[revTPSS] TaNbS3Se (space group P3m1): mean density of states in a window of roughly ±0.2 eV centred on EF = 0.817 states/eV per atom
[DFT-PBE] Fe-Ru-Co-Ni compound FeRuCo3Ni3 (space group P-4m2), +2% strain applied along the [100] axis: mean density of states in a window of roughly ±0.2 eV centred on EF = 1.151 states/eV per atom, spin polarisation of the electronic states near the Fermi level = -18.29 %, highest spin moment of any atom = 2.749 Bohr magnetons, total energy per atom referenced to zero strain = 1.988 meV/atom, axial stress under uniaxial loading (tensile positive) = 3.067 GPa
[DFT-PBEsol] TaSnS4, sheet: mean density of states in a window of roughly ±0.2 eV centred on EF = 0.418 states/eV per atom
[DFT (LDA)] hafnium niobium oxide (HfNbO4) (space group P-4m2): mean density of states in a window of roughly ±0.2 eV centred on EF = 0.652 states/eV per atom
[DFT-r2SCAN] niobium iron nitride (NbFeN2) (space group P-4m2) (remark: doubtful): mean density of states in a window of roughly ±0.2 eV centred on EF = 0.801 states/eV per atom, average Fermi velocity = 2.693 10⁵ m/s
[DFT-PBEsol] zirconium tantalum carbide (ZrTaC2) (space group P4/mmm), under +6.75% shear between [001] and [110]: mean density of states in a window of roughly ±0.2 eV centred on EF = 0.283 states/eV per atom, average Fermi velocity = 7.373 10⁵ m/s, total energy per atom referenced to zero strain = 29.51 meV/atom, τ_shear = 12.14 GPa
[DFT-PBEsol] Lu-Tb-Cr compound LuTbCr4 (space group F-43m): mean density of states in a window of roughly ±0.2 eV centred on EF = 2.194 states/eV per atom, spin polarisation of the electronic states near the Fermi level = -48.04 %, highest spin moment of any atom = 6.008 Bohr magnetons
[MS2] Pb-Ga compound Pb3Ga5 (space group C222), in the Pb3Sn5 lattice (remark: doubtful: a control may not isolate what it is meant to, or may not be quite as described): mean density of states in a window of roughly ±0.2 eV centred on EF = 0.537 states/eV per atom
[PBEsol+U] iron vanadium oxide (FeVO4) (space group Cmmm): mean density of states in a window of roughly ±0.2 eV centred on EF = 0.088 states/eV per atom, spin polarisation of the electronic states near the Fermi level = 68.24 %, highest spin moment of any atom = 4.096 Bohr magnetons [observed: FeVO4 (P-1): ordered moment = 4.51 μB (for Fe, the largest of three sites, along the ellipse's major axis, at 2 K, by neutron diffraction)]
[DFT (LDA)] TaMoSTe3 (space group P3m1): mean density of states in a window of roughly ±0.2 eV centred on EF = 0.676 states/eV per atom
[DFT-PBE] Ta-Nb-Ru compound TaNbRu2 (space group P4/mmm): mean density of states in a window of roughly ±0.2 eV centred on EF = 1.091 states/eV per atom, average Fermi velocity = 4.573 10⁵ m/s
[revPBE] Ni-Co-In compound NiCoIn (space group P6_3/mmc), under an applied pressure of 16 GPa: mean density of states in a window of roughly ±0.2 eV centred on EF = 1.065 states/eV per atom, spin polarisation of the electronic states near the Fermi level = -33.73 %
[WC] platinum palladium nickel silicide (PtPd3Ni2Si3) (space group Amm2): mean density of states in a window of roughly ±0.2 eV centred on EF = 0.212 states/eV per atom
[revTPSS] InVP2Br2 (space group P-6m2), -3% uniaxial strain along [1-100]: mean density of states in a window of roughly ±0.2 eV centred on EF = 0.571 states/eV per atom
[DFT-r2SCAN] Al-Mn compound Al2Mn (space group Fm-3m): mean density of states in a window of roughly ±0.2 eV centred on EF = 0.425 states/eV per atom, average Fermi velocity = 7.466 10⁵ m/s, spin polarisation of the electronic states near the Fermi level = -10.95 %, GH = 26.49 GPa, E_VRH = 71.49 GPa, C11 = 111.1 GPa
[PBE+D3(BJ)] ReWS4 (space group P-6m2), on the lattice of TaWS4: mean density of states in a window of roughly ±0.2 eV centred on EF = 0.487 states/eV per atom, spin polarisation of the electronic states near the Fermi level = 17.22 %, highest spin moment of any atom = 0.424 Bohr magnetons
[AM05] AlB2-type CrB2 (space group P6/mmm), at 16 GPa: mean density of states in a window of roughly ±0.2 eV centred on EF = 0.711 states/eV per atom, average Fermi velocity = 3.196 10⁵ m/s, highest spin moment of any atom = 0.055 Bohr magnetons [observed: CrB2 (hexagonal C32 (AlB2-type), P6/mmm) at ambient pressure: ordered moment = 0.5 μB (single crystal, for Cr, neutron scattering)]
[DFT-PBEsol] Co-Ag-Sn compound CoAgSn8 (space group C222): mean density of states in a window of roughly ±0.2 eV centred on EF = 0.439 states/eV per atom
[optB88-vdW] InAl3N3As (space group P3m1), in the InGa3N3As lattice (remark: doubtful: the k-mesh, or the interpolation on it, may be too coarse): mean density of states in a window of roughly ±0.2 eV centred on EF = 0.119 states/eV per atom
[DFT-PBEsol] niobium sulfide (NbS2), freestanding sheet, in the NbSe2 lattice: mean density of states in a window of roughly ±0.2 eV centred on EF = 1.006 states/eV per atom
[DFT (LDA)] SrMnSO2 (space group P4/mmm) (remark: not the ground state): mean density of states in a window of roughly ±0.2 eV centred on EF = 0.549 states/eV per atom, spin polarisation of the electronic states near the Fermi level = 73.95 %, highest spin moment of any atom = 2.573 Bohr magnetons
[PBE+SOC] Ta2AsP (space group Imm2), (001)-plane biaxial strain: -3%: mean density of states in a window of roughly ±0.2 eV centred on EF = 0.117 states/eV per atom
[DFT-r2SCAN] HfSi2C2Sn (space group Imm2), in the GeSi2C2Sn lattice: mean density of states in a window of roughly ±0.2 eV centred on EF = 0.206 states/eV per atom
[r²SCAN+SOC] gallium germanide (GaGe) (space group I-4m2): mean density of states in a window of roughly ±0.2 eV centred on EF = 0.424 states/eV per atom, average Fermi velocity = 11.66 10⁵ m/s